First-principles data

B1 NaF was studied in HSEsol, where its highest vibrational frequency at Γ including longitudinal-transverse optical splitting equals 419 1/cm and its zone-center LO phonon frequency equals 419 1/cm. Measurements on it find a zone-centre LO phonon of 418 cm⁻¹ (cubic).

Within revPBE+D3, rock salt RbI is found to have a compression modulus of 10 GPa. As measured, RbI (Fm-3m) has a bulk modulus of 11.1 GPa.

tetragonal ThOS (space group P4/nmm, tetragonal) was studied in r2SCAN, where its calculated band gap equals 1.5 eV. Measurements on ThOS (P4/nmm) find a band gap of 2.22 eV (single crystal, single-crystal optical absorption).

Within BEEF-vdW, cerussite (PbCO₃) (space group Pnma, orthorhombic) is found to have an enthalpy of formation of -1.4 eV per atom. In experiments on it, the formation enthalpy is -699.2 kJ/mol (cerussite, 298.15 K).

fayalite (Fe₂SiO₄) was studied in r²SCANh, where its compression modulus equals 144 GPa. Experimentally, Fe2SiO4 (Pnma) has a bulk modulus of 134 GPa (295 K, Voigt-Reuss-Hill average of measured elastic constants).

Within revPBE+D3, zinc blende CdTe is found to have an enthalpy of formation of -0.3 eV per atom. As measured, it has a formation enthalpy of -102.6 kJ/mol (298 K).

Within revPBE+D3, tetragonal rutile SnO₂ is found to have an atomic volume of 12 Å^3/atom. When it is measured, the volume is 11.91 Å³/atom (diffraction).

Within r²SCAN+rVV10, type-IX clathrate Ba₆Ge₂₅ is found to have a sound velocity, longitudinal of 3.85 km/s, a transverse sound speed cT of 2.20 km/s and a θD of 250 K. Experiment gives it a Debye temperature of 250 K (type-IX clathrate, calorimetric, heat capacity).

monoclinic K₃GdF₆ (space group P2₁/c, monoclinic) was studied in HSE06+D3, where its calculated band gap equals 8.4 eV.

Within HSE06, monoclinic Pb₅S₂I₆ (space group C2/m, monoclinic) (on the r2SCAN+rVV10 structure) is found to have a calculated Eg (direct) of 2.45 eV. In the lab, it shows a band gap of 1.73 eV (diffuse reflectance).

MnPSe3 (space group R-3) (on the r2SCAN+rVV10 structure) was studied in PBEsol with its own U and V, where its m_spin(Mn) equals 4.53 Bohr magnetons. In experiments on MnPSe3 (R-3), the ordered moment is 4.666 μB (layered rhombohedral, powder, for Mn, 15 K, neutron magnetic PDF).

Within r2SCAN, orthorhombic Ca₂Ge (space group Pnma, orthorhombic) is found to have an atomization energy per atom of 3.41 eV per atom.